First-principles data

| formula | space group | system | observed | method | remark | calculated band gap [eV] |
|---|---|---|---|---|---|---|
| Na2Bi2S3Se | Imm2 | - | - | HSE06@PBE | - | 1.13 |
| scandium antimonide ScSb | P6<sub>3</sub>/mmc, #194 | - | - | GGA-PBEsol | - | 0.00 |
| barium hafnium titanium oxide BaHfTi<sub>2</sub>O<sub>7</sub> | Imma, #74 | at 4 gigapascals | - | r²SCAN | - | 3.05 |
| 24R-SiC | - | uniaxial strain ε = +1.5% along [0001] | unstrained SiC (24-layer polytype, R3m): band gap = 2.73 eV (optical) | GGA-PBEsol | - | 1.56 |
| In<sub>3</sub>P<sub>2</sub>As | P3m1, #156 | - | - | PBE0+D3(BJ) | - | 1.35 |
| WMo<sub>3</sub>S<sub>3</sub>Se<sub>5</sub> | P3m1, #156 | (0001) in-plane biaxial strain of -2.4% | - | GFN1-xTB (tight binding) | doubtful: it relaxed to a cell whose proportions differ from the given one's by over 8% | 0.45 |
| yttrium scandium nitride Y<sub>2</sub>Sc<sub>3</sub>N<sub>5</sub> | C2/m, #12 | (100) in-plane biaxial strain of +2% | - | GGA-PBE | doubtful: the gap is so narrow that the bands may be crossed or inverted | 0.02 |
| cubic Sr<sub>2</sub>CaWO<sub>6</sub> | - | at 2 gigapascals | Sr2CaWO6 (P21/c) at ambient pressure: optical gap = 3.6 eV (at room temperature, from the onset of optical absorption) | GGA-PBEsol | - | 2.86 |